Simulation summary

GW (G0W0 from PBE) predicts that InGaO3 (P63/mmc) has a calculated smallest direct gap of 2.688 eV. As measured, InGaO3 (β-Ga2O3 type, C2/m) has a band gap of 3.3 eV (approximate).
GFN1-xTB (tight binding) gives cubic TiS2 ((001) in-plane biaxial strain of +1.5%, no out-of-plane cell relaxation) a calculated smallest direct gap of 0.305 eV.
PBEsol+D3(BJ) predicts that zinc-blende AlN has a calculated smallest direct gap of 3.938 eV. Experimentally, AlN (F-43m) has a smallest direct gap of 5.93 eV (film, spectroscopic ellipsometry).
revTPSS gives In2GaAlN4 (Pm) a calculated smallest direct gap of 0.823 eV.
PBE+D3(BJ) gives cubic diamond (C) a calculated smallest direct gap of 5.622 eV. Measurements on C (Fd-3m) find a smallest direct gap of 7.3 eV (diamond, Γ25'v to Γ15c).
LAK gives a 2D form of Bi5SbS9 a calculated smallest direct gap of 1.639 eV.
PBE predicts that ordered Sn0.25Ge0.75O2 (P3m1) has a calculated smallest direct gap of 1.919 eV.
HSE06 gives AlTaO4 (Cmmm) a calculated smallest direct gap of 3.427 eV.